BaV2O6 (C222) by HSEsol => theoretical minimum direct energy gap 4.55 eV, D_calc 4.04 g/cm3, energy above the convex hull of competing phases -10 meV atom⁻¹
ordered Mg0.25Zn0.75S (P-43m, no. 215) by HSE06 => theoretical minimum direct energy gap 3.63 eV; vs experiment: Mg0.25Zn0.75S (alloy, P63mc): band gap = 3.95 eV (film, 300 K, optical transmission)
Ba2AuBi (Fm-3m, no. 225) by HSE06 => theoretical minimum direct energy gap 1.16 eV
BaLaGaO4 (P2_12_12_1, no. 19) by HSE06 => theoretical minimum direct energy gap 5.70 eV, theoretical SOC-corrected band gap 5.68 eV, D_calc 6.35 g/cm3, energy above the convex hull of competing phases -1 meV atom⁻¹
LuMgGaS4 (Imma, no. 74) by HSE06 => theoretical minimum direct energy gap 1.95 eV
ordered KTe0.5S1.5 (P2_1/c, no. 14) by HSE06 => theoretical minimum direct energy gap 3.36 eV, theoretical SOC-corrected band gap 3.28 eV
BaSiP2 (I-42d) by HSE06 => theoretical minimum direct energy gap 1.51 eV, theoretical SOC-corrected band gap 1.51 eV
rhombohedral perovskite BiAlO3 by HSE06 => theoretical minimum direct energy gap 4.09 eV